DFT results

β-Nb$_{2}$N / DFT (PBEsol) / enthalpy of formation -1.07 eV atom⁻¹ [measured: formation enthalpy -255.6 kJ/mol (298.15 K, combustion bomb calorimetry)]
ordered InP$_{0.5}$As$_{0.5}$ in R3m, (11$\bar{2}$0) facet, 6.4 Å thick / DFT (PBE) / surface energy per unit area 0.54 J/m2
MnRh, thin (110)-oriented layer, thickness t ≈ 8 Å / LDA (VWN) / net magnetic moment μ 1.95 Bohr magnetons per atom
MoSeTe in P6$_{3}$mc, ultrathin sheet, 2-layer stack / DFT (PBEsol) / theoretical VBM–CBM gap 0.74 eV
Pd$_{2}$Zn in Pnma, (010) facet, 8.4 Å thick / DFT (PBE) / average nearest-neighbour interatomic distance 2.582 Å / film thickness measured between the outermost atomic centers 6.321 Å / shortest interatomic distance 2.566 Å
W$_{3}$Mn in R$\bar{3}$m, (0001) facet, 4.5 Å thick / DFT-LDA / work function φ 4.29 eV
HfZrSe4 in R-3m, (11-20) surface, 9.9 Å film / DFT (PBEsol) / work function φ 4.95 eV
Ge$_{2}$PbC$_{3}$ in P3m1, neutral interstitial Cu atom, 24-atom simulation cell, with respect to the elemental phases / DFT (PBEsol) / defect formation enthalpy ΔH$_{f}$ 3.45 eV